compound  space group  case  method  remark  result  experiment
tetragonal Hg5S4Te  I-4m2, #119  under biaxial strain of +3% in the (100) plane, other dimensions fixed  Stillinger-Weber (force field)  -  energy relative to the unstrained structure 19.49 meV/atom; average of the two in-plane principal stresses (tension taken as positive) 3.703 GPa  -
rock-salt HfN  Fm-3m  at 6 GPa  DFT (PBEsol)  -  average DOS within approximately ±0.2 eV of the Fermi level 0.293 states/eV per atom; ⟨vF⟩ 11.21 10⁵ m/s  -
trigonal CdHgSTe  P3m1, #156  -  MACE-MPA-0 (machine-learned potential)  -  volume 32 A^3/atom  -
NiAs-type SnCu  P6_3/mmc, #194  -  DFT (PBEsol)  -  lowest zone-centre optic mode frequency (negative when imaginary) 115.2 cm^-1  -
PtS2  P-3m1  -0.5% uniaxial strain along [11-20]  PBE+D3(BJ)  -  energy relative to the unstrained structure 0.225 meV/atom; σ (uniaxial, tension positive) -0.862 GPa  -
orthorhombic La2In3Sn2Pb  Pmmm, #47  -  DFT (PBEsol)  -  volume 28 A^3/atom  -
MnSb2Se4  C2/m  spins ferromagnetic  rVV10  -  E_f -0.3 eV atom⁻¹  -
trigonal VMoS2Se2  P3m1, #156  biaxial ε∥ = -0.75%, (0001) plane  PBE+D3(BJ)  -  computed band gap 0.0 eV  -
monoclinic Ti2ZrN3  P2/m, #10  -  LAK  -  average DOS within approximately ±0.4 eV of the Fermi level 0.409 states/eV per atom  -
β-quartz germanium oxide  -  -  DFT (r2SCAN)  -  computed band gap 3.7 eV  GeO2 (rutile, P42/mnm): optical gap 5.35 eV (direct-allowed transition)
GaAl2Sb3  I-4m2  -  DFT (PBEsol)  -  lowest zone-centre optic mode frequency (negative when imaginary) 54.62 cm^-1  -
Nd2NiO4  I4/mmm  -  r2SCAN+rVV10  not the ground state  largest on-site spin moment 2.978 Bohr magnetons  Nd2NiO4 (low-temperature tetragonal (LTT) Ruddlesden-Popper, P42/ncm): ordered moment 3.2 μB (powder, for Nd, 1.5 K, earlier experiment)
Hg4SSeTe2  P-42m  on the lattice of Cd4SSeTe2  DFT (r2SCAN)  -  mean nearest-neighbour (NN) spacing 2.662 Å; mean distance d_avg of the 4 nearest atoms from the Hg site 2.723 Å  -
alpha-BaSnP2O8  -  uniaxial strain ∥ [010]: -4.5%, transverse dimensions constant  DFT (PBE)  without LO-TO splitting  highest Γ-point phonon frequency 1153 cm^-1  -
wurtzite InN  P63mc  +2% biaxial strain in the (0001) plane  PBE0  doubtful: the step to a band edge, which was taken from another method's bands, may not hold here  computed min. direct gap 1.285 eV  unstrained InN (wurtzite, P63mc): band gap 0.69 eV (0 K)
tetragonal KLaHfO4  P4/nmm, #129  -  DFT (PBEsol)  -  electron band mass 1.10 m₀  -